Formula	Symmetry	Case	Method	Remark	Result	measured
TaRuO4	P2_1/c	-	DFT (PBE)	-	maximum site-projected spin moment 0.683 Bohr magnetons	-
NaMnO2	P-1	-3% biaxial strain in the (001) plane	DFT (PBEsol)	-	maximum site-projected spin moment 3.424 Bohr magnetons; strain energy per atom 16.25 meV atom⁻¹; average in-plane stress (tensile positive) -8.118 GPa	unstrained NaMnO2 (P-1): ordered moment 2.92 μB (for Mn, neutron powder diffraction)
Bi2Mn2O7	C2/m	-	PBE+U	-	maximum site-projected spin moment 4.420 Bohr magnetons	-
Li2CdMn3O8	R-3m	+3% biaxial strain in the (11-20) plane	DFT (PBE)	-	maximum site-projected spin moment 2.513 Bohr magnetons; strain energy per atom 11.27 meV atom⁻¹; average in-plane stress (tensile positive) 5.099 GPa	-
BaV2Ga2O7	P1	-	PBE+U	-	maximum site-projected spin moment 1.880 Bohr magnetons	-
inverse Heusler Mn2CoAl	-	+2.4% biaxial strain in the (001) plane	DFT (PBE)	doubtful	maximum site-projected spin moment 2.501 Bohr magnetons	-
ScBiMn2O6	R3	-	DFT (PBEsol)	-	maximum site-projected spin moment 3.938 Bohr magnetons	-
TiVO4	Pmn2_1	+1.5% biaxial strain in the (001) plane, other dimensions held	PBE+U	-	maximum site-projected spin moment 1.049 Bohr magnetons	-
Co2Ni7Cu19	P4mm	-	DFT (PBE)	-	maximum site-projected spin moment 1.690 Bohr magnetons	-
V2GeO5	Cmc21	-	DFT (r2SCAN)	-	maximum site-projected spin moment 1.820 Bohr magnetons	-
Ca2AsVO6	Cmc21	-	DFT (r2SCAN)	-	maximum site-projected spin moment 1.780 Bohr magnetons	-
CaTiAsBr	Pmm2	-	hybrid DFT (HSE06)	-	maximum site-projected spin moment 1.562 Bohr magnetons	-
MnZrO3	R-3	+1.6% uniaxial strain along [1-100]	DFT (PBE)	-	maximum site-projected spin moment 4.407 Bohr magnetons	-
WCrO6	P4/mmm	-	DFT (PBE)	doubtful	maximum site-projected spin moment 0.083 Bohr magnetons	-
KFeAs3O9	R3	-	DFT (r2SCAN)	-	maximum site-projected spin moment 3.710 Bohr magnetons	-
CdMn3Te4	R3m	+2.4% biaxial strain in the (0001) plane, other dimensions held	DFT (PBE)	-	maximum site-projected spin moment 4.385 Bohr magnetons; strain energy per atom 9.910 meV atom⁻¹; average in-plane stress (tensile positive) 1.936 GPa	-
CrNbF6	I4/mmm	+1.5% biaxial strain in the (001) plane	DFT (r2SCAN)	-	maximum site-projected spin moment 3.736 Bohr magnetons; strain energy per atom 5.049 meV atom⁻¹; average in-plane stress (tensile positive) 3.518 GPa	-
Sr2Mn2O5	Pbam	+1.5% biaxial strain in the (010) plane	SCAN	not the ground state	maximum site-projected spin moment 3.617 Bohr magnetons	Sr2Mn2O5 (Pbam): ordered moment 3.44 μB (for Mn, at 20 K, by neutron diffraction, on a powder)
γ-NaFeO2	-	started as P212121	optB86b-vdW	not the ground state	maximum site-projected spin moment 3.927 Bohr magnetons; ΔE relative to P41212 0.00 meV atom⁻¹	NaFeO2 (β, Pna21): ordered moment 4.2 μB (for Fe, 290 K)
Ba5V5O14	P-3m1	-	PBE+U	-	maximum site-projected spin moment 2.410 Bohr magnetons	-
MnS2	Pa-3	spins alternating (001) planes	DFT (PBEsol)	-	maximum site-projected spin moment 1.263 Bohr magnetons; energy relative to the FM-initialized state 12.81 meV per Mn atom	MnS2 (pyrite, Pa-3): ordered moment 5 μB (for Mn)
Be2CrO4	Pbam	-	PBE+U	-	maximum site-projected spin moment 2.080 Bohr magnetons	-
Ca3CoVO6	C2/c	-	DFT (r2SCAN)	-	maximum site-projected spin moment 2.620 Bohr magnetons	-
thortveitite-type Mn2V2O7	-	+2.4% uniaxial strain along [010], other dimensions held	vdW-DF	-	maximum site-projected spin moment 4.428 Bohr magnetons; strain energy per atom 3.200 meV atom⁻¹; tension-positive uniaxial stress 3.189 GPa	unstrained Mn2V2O7 (alpha, triclinic, P-1): ordered moment 5.19 μB (single crystal, for Mn, 4 K, single-crystal neutron diffraction refinement)